Simulation summary

Crystal  Symmetry  Case  Theory  Remark  Result  lab value
Pd5ScZn4  P4/mmm, tetragonal  -  PET-OMAD-S (machine-learned potential)  without LO-TO splitting  top zone-centre optical mode 257 1/cm  -
Se6Sn2V  R-3, rhombohedral  -  TM  not the ground state; doubtful: it includes the strain energy of another functional's geometry  E_f -0.47 eV/atom  -
SrPdRhGe2  P4/nmm  neutral Rh vacancy, 30-atom cell, from the pure elements  HSE06  doubtful: it includes the strain energy of another functional's geometry  defect formation enthalpy ΔHf 2.58 eV  -
HfSn3S8  Pm  Sb substituting for Sn (site 2 of 3), 1 in 6  r²SCAN+D3(BJ)  -  length of lattice vector a 6.384 Å; lattice constant b 3.649 Å; unit-cell parameter c 11.89 Å; average distance from the dopant site to its 6 nearest neighbors 2.593 Å; relative change in mean atomic volume 0.278 %  -
Al4Co  I4/mmm, tetragonal  neutral aluminum antisite on the cobalt site, 25-atom cell  r2SCAN  -  average DOS within approximately ±0.4 eV of the Fermi level 0.356 states/eV per atom  -
beta-aluminum titanate  -  substitutional copper impurity at the aluminum site, 1 in 12  HSE06  doubtful  calculated largest Eg near the Fermi energy 2.474 eV  -
cesium diuranate (Cs2U2O7)  C2/m, monoclinic  neutral missing oxygen atom (4-fold site), 33-atom cell  RS-DDH  -  maximum atom-resolved spin moment 0.812 μB  -
MgHgZn2Se4  I-4  -  DD-RSH-CAM  -  calculated bandgap 2.30 eV  -
MgS2Te2Zn3  Pmm2, orthorhombic  -  r2SCAN  -  volume per atom 24.7 A^3/atom  -
O4SiSn  Cmmm, orthorhombic  (010) surface, 12.9 Å film  PBEsol  -  surface formation energy 1.24 J/m^2  -
Ni2SeTe2  P-1, triclinic  (001) surface, 19.9 Å film  HSE06  -  calculated bandgap 0.00 eV  -
Ba2S3Y  P-3m1, trigonal  -  HSE06  -  calculated bandgap 0.00 eV  -
CsSe2Y  R-3m, rhombohedral  -  PBEsol  -  elastic tensor component C44 24.63 GPa; isotropic Poisson ratio (VRH) 0.250; polycrystalline P-wave velocity 3.711 km s⁻¹; speed of sound (shear waves, polycrystal) 2.143 km s⁻¹; Debye temperature from elastic constants 225.0 K  -
AsMnRu2  P4/mmm, tetragonal  neutral arsenic antisite on the ruthenium site, 32-atom cell  r2SCAN  -  mean radial displacement of the defect's first coordination shell (positive outward) 0.055 Å; displacement d_max of the most displaced host atom 0.179 Å  -
Ba2CdMg  P4/mmm, tetragonal  -  LDA  doubtful: it includes the strain energy of another functional's geometry  ΔH_mix relative to BaMg (Pmma) and BaCd (Pmma) 5.671 meV per atom  -
Ge2IrLa  -  (001)-oriented film, about 9 Å thick, with Cu for the outermost Ir  BLYP  -  workfunction 3.27 eV  -
Sr2LuBiO6  P21/c  (010) surface, 8.9 Å film  HSE12s+SOC  -  calculated bandgap 2.59 eV  -
AgHf2Pd3  P4mm, tetragonal  neutral hafnium antisite on the palladium site (next to 1 Ag, 5 Hf and 4 Pd), 24-atom cell, from the pure elements  r2SCAN  -  defect formation enthalpy ΔHf 2.71 eV  -
GeIrTi  Pnma, orthorhombic  -  HSE12  -  calculated bandgap 0.00 eV  band gap 0 eV (a metal, no gap)
Y2Rh3Sn5  Cmc21  -  LDA  -  average DOS within approximately ±0.4 eV of the Fermi level 0.448 states/eV per atom  -
InPS3  Immm, orthorhombic  -  PBEsol  -  calculated bandgap 1.05 eV  -
Mn2ZnO6  P-31m  (11-20) surface, 9.6 Å film  PBEsol  -  mean nearest-neighbour distance 1.788 Å; extent of the slab's atomic coordinates along the surface normal 8.805 Å; shortest interatomic distance d_min 1.644 Å  -
BaCaO4Sr2  P4/mmm, tetragonal  -  PBEsol  -  mean electronic dielectric constant ε∞ 4.013; direction-averaged n(0) 2.003; birefringence Δn (ne − no) 0.000  -
rocksaline MgMoN2  -  substitutional lead impurity at the molybdenum site, 1 in 8  DD-r²SCANH  -  calculated largest Eg near the Fermi energy 0.493 eV; calculated E_gap (HOMO-LUMO) 0.000 eV  -
YCo2Ga2  I4/mmm  (100) surface, 4.0 Å film  v2-sregTM  -  workfunction 4.05 eV  -
AlCu3Ni  R3m, rhombohedral  (11-20) surface, 5.2 Å film  r2SCAN  -  magnetic moment 0.12 Bohr magnetons per atom  -
Fe3Pt2Ni  P4/mmm  (110) surface, 5.6 Å film  HISS  -  average DOS within approximately ±0.2 eV of the Fermi level 0.267 states/eV per atom; spin polarisation near the Fermi level -19.31 %; maximum atom-resolved spin moment 3.551 μB  -
Ga3InSe4  Cm, monoclinic  nanosheet, 1 layer  rVV10  -  cleaving energy 0.32 J/m^2  -
PdNb2S6  C2/m  -  optB88-vdW  -  E_f -1.02 eV/atom  -
Cs2NaWF6  Fm-3m  Ba substituting for Cs, 1 in 6  r2SCAN  -  length of lattice vector a 8.776 Å; average distance from the dopant site to its 12 nearest neighbors 2.874 Å; relative change in mean atomic volume -1.343 %  -
NiAs-type magnesium selenide  -  (11-20) surface, 11.5 Å film  PBEsol  -  surface formation energy 0.66 J/m^2  -
AgIn7  P-6m2, hexagonal  -  vdW-DF-cx  doubtful: it includes the strain energy of another functional's geometry  E_f 0.05 eV/atom  -